DFT (PBEsol) run on Ni₄Co₅Rh [P3m1], (0001)-plane biaxial strain: -1.5% finished: strain normal to the (0001) plane = 0.955 %
non-SCC DFTB+LJ (tight binding) run on Mo₃S₄ [R3̄], uniaxial strain ∥ [11̄00]: -2.25% (remark: doubtful: the cell isn't fully relaxed) finished: energy relative to the unstrained cell = 3.333 meV/atom, uniaxial stress, positive in tension = -2.119 GPa
rMS-RPBEl run on MnRbSb [P4/nmm] (remark: not the ground state) finished: volume = 35.0 Å³/atom [measured: volume = 31.60 Å³/atom (diffraction)]
DFT (PBEsol) run on BaAl2O4 [P6322] finished: electron effective mass = 0.43 m_e
DFT (PBEsol) run on Cd2ZnHgTe4 [Pmm2] finished: electron effective mass = 0.03 m_e
OFR2 run on PbGe₂H₆ [C2/m] finished: calculated smallest direct gap = 0.605 eV
r2SCAN+rVV10 run on MnAl₄CuSe₈ [R3m] finished: magnetic moment = 0.29 μB/atom
r2SCAN meta-GGA run on Ni₃Fe₄ [I4/mmm], uniaxial strain ∥ [001]: -3.6% finished: lattice constant a = 2.528 Å, lattice constant c = 24.56 Å, density = 8.455 g/cm³, mean distance to the nearest neighbour = 2.468 Å, shortest distance from Ni to its first shell of neighbours = 2.450 Å, longest distance from Ni to its first shell of neighbours = 2.528 Å
r2SCAN meta-GGA run on Nb₇Ta₂ [C2/m], 8 GPa finished: calculated band gap = 0.00 eV
rev-vdW-DF2 run on SnW₂S₆ [P3m1] finished: formation energy = -0.62 eV/atom
AM05 run on ordered Mg₀.₂₅Hg₀.₇₅S [R3m], (0001)-plane biaxial strain: +1.6% (remark: doubtful: the gap is so narrow that the bands may be crossed or inverted) finished: calculated smallest direct gap = 0.028 eV
r2SCAN+rVV10 run on BiGaCo₂Nb₂ [I4̄2d] (remark: doubtful) finished: hole mass (harmonic mean over directions) = 0.792 m_e
r2SCAN meta-GGA run on TiTa₃C₂Ge₂ [P3m1] finished: formation energy = -0.65 eV/atom
DFT (PBEsol) run on CoTi₃S₆ [R3], 50% unlike-species pairs, R3 ordering finished: formation energy = -1.25 eV/atom
MACE-MPA-0 (machine-learned potential) run on Hf₄Ta₃ [I4/mmm] finished: formation energy = 0.16 eV/atom
r2SCAN meta-GGA run on NbW4CrN6 [P-6m2], no spin (remark: doubtful: the cells may be in different spin or electronic states, so their differences needn't come from the stated change) finished: energy relative to the ferromagnetic start = 431.9 meV per Cr atom
DFT (PBEsol) run on Au₂Nb₃ [I4/mmm] finished: formation energy = -0.19 eV/atom
MACE-MPA-0 (machine-learned potential) run on ordered Rb₀.₂₅K₁.₇₅O [Imm2] (remark: without LO-TO splitting) finished: highest zone-center phonon = 285 cm-1
r2SCAN-L run on CoHf₂N₂ [I4/mmm] finished: density of states within about 0.2 eV of the Fermi level = 0.191 states/eV per atom, spin polarisation near the Fermi level = 66.99 %
HSE06+D3 run on CS2 [Cmce] (remark: doubtful) finished: electron effective mass = 1.44 m_e
DFT (PBEsol) run on K3CeSb2S8 [P21/c] finished: mean distance from the Sb site to its 4 nearest neighbours = 2.359 Å
r2SCAN meta-GGA run on BiScH₂ClI₃ [P3m1], with the lattice vectors of YScH₂ClI₃ finished: calculated smallest direct gap = 1.453 eV
DFT-LDA run on B8 BaO, -2.4% (112̄0) biaxial strain, out-of-plane dimension fixed finished: onset of strong absorption (10 per μm) = 3.653 eV, reflectance at 589 nm = 16.40 %, refractive index at 589 nm = 2.361, extinction coefficient at 589 nm = 0.000, refractive index at 193 nm = 2.393, extinction coefficient at 193 nm = 1.190 [measured: unstrained BaO (Fm-3m): refractive index = 1.98 (at 589 nm, made by fusion)]
LMBJ run on hexagonal GaP, shear strain of +2.25% between the [11̄00] and [112̄0] directions finished: hole mass (harmonic mean over directions) = 0.358 m_e [measured: unstrained GaP (F-43m): hole mass = 0.67 m_e (300 K)]